{"formula": "alpha-Sn", "case": "biaxially strained by -1% in the (110) plane", "xc": "DFT-r2SCAN", "mean atomic volume [Å³ per atom]": 35, "experiment": "unstrained Sn (Fd-3m): volume 34.19 Å³/atom (diffraction)"}
{"formula": "InGa5As6", "sg": "P31m", "xc": "SCAN+rVV10", "CBM effective mass [m0]": 0.04}
{"formula": "Pd2In3", "sg": "P-3m1", "case": "+2.4% strain applied along the [0001] axis", "xc": "r²SCAN+SOC", "calculated band gap [eV]": 0.0}
{"formula": "La2PdCuGe2", "sg": "P-6m2", "case": "at the lattice parameters of La2NiCuGe2", "xc": "HISS+SOC", "calculated band gap [eV]": 0.0}
{"formula": "Au2PdZn", "sg": "P4/mmm", "xc": "DFT-HSE06", "bulk modulus [GPa]": 142}
{"formula": "SrGaScS4", "sg": "P4/nbm", "xc": "MACE-MPA-0 (machine-learned potential)", "lowest Γ-point phonon frequency excluding acoustic modes (imaginary reported as negative) [cm^-1]": 34.44}
{"formula": "Ta2MoCO2", "sg": "Pm", "xc": "HISS", "DOS within ~0.2 eV of E_F [states/eV per atom]": 0.323}
{"formula": "Co2AlSi", "sg": "Fm-3m", "case": "+0.8% biaxial strain in the (110) plane", "xc": "vdW-DF2", "remark": "without LO-TO splitting", "maximum zone-center phonon frequency (no LO-TO splitting) [cm^-1]": 327}
{"formula": "ordered AlSb0.5As0.5", "sg": "P4/mmm", "case": "+1.2% strain applied along the [110] axis", "xc": "DFT-PBEsol", "remark": "without LO-TO splitting", "maximum zone-center phonon frequency (no LO-TO splitting) [cm^-1]": 280}
{"formula": "BeSn4SSe4", "sg": "R3m", "case": "on the lattice of BeZn4SSe4", "xc": "optB86b-vdW", "DOS within ~0.2 eV of E_F [states/eV per atom]": 0.388}
{"formula": "ordered CdS0.25Se0.75", "sg": "Pm", "case": "+1.6% (001) biaxial strain, out-of-plane dimension fixed", "xc": "DFT-PBEsol", "remark": "without LO-TO splitting", "maximum zone-center phonon frequency (no LO-TO splitting) [cm^-1]": 250}
{"formula": "Lu3ScS8", "sg": "P1", "xc": "DFT-HSE06", "calculated direct gap E_g,dir [eV]": 2.964, "directionally averaged hole effective mass (harmonic mean) [m0]": 0.794}
{"formula": "Y4GaPS2", "sg": "P2/m", "xc": "DFT-r2SCAN", "formation enthalpy [eV/atom]": -1.8}
{"formula": "Ba2Ni3", "sg": "P-3m1", "xc": "DFT-r2SCAN", "density ρ [g/cm3]": 5.380, "mean nearest-neighbour (NN) spacing [Å]": 2.541, "cell parameter a [Å]": 4.166, "c lattice constant [Å]": 9.253, "first-shell ⟨d⟩ at the Ba site [Å]": 2.721}
{"formula": "Sc2S2Se", "sg": "Immm", "xc": "TASK", "CBM effective mass [m0]": 0.57}
{"formula": "LaCuGa", "sg": "C2/m", "xc": "SevenNet-l3i5 (machine-learned potential)", "lowest Γ-point phonon frequency excluding acoustic modes (imaginary reported as negative) [cm^-1]": 41.41}
{"formula": "Cd5Hg2S6Se", "sg": "Imm2", "case": "-1% strain applied along the [100] axis", "xc": "DFT-HSE06", "calculated band gap [eV]": 1.2}
{"formula": "HfSc2Au", "sg": "P4/mmm", "xc": "DFT-PBEsol", "Debye temperature from elastic constants [K]": 242.7}
{"formula": "CuZnBi", "sg": "Cmcm", "xc": "rVV10", "remark": "without LO-TO splitting", "maximum zone-center phonon frequency (no LO-TO splitting) [cm^-1]": 208}
{"formula": "ordered GeS0.5Se0.25Te0.25", "sg": "P4mm", "xc": "DFT (LDA)", "mean atomic volume [Å³ per atom]": 21}
{"formula": "Cs2KMoBr6", "sg": "Fm-3m", "xc": "BEEF-vdW", "mean atomic volume [Å³ per atom]": 40}
{"formula": "B5N4As", "sg": "I-4", "xc": "DFT-r2SCAN", "calculated direct gap E_g,dir [eV]": 3.921}
{"formula": "Ag2HgGeS3Te", "sg": "Cm", "case": "-1.5% biaxial strain in the (001) plane", "xc": "DFT-HSE06", "mean atomic volume [Å³ per atom]": 25}
{"formula": "La2Zn2AsSbO2", "sg": "P4mm", "case": "+1.6% biaxial strain in the (001) plane", "xc": "DFT-r2SCAN", "strain energy E_s [meV atom⁻¹]": 4.770, "mean in-plane normal stress in the tension-positive convention [GPa]": 2.316}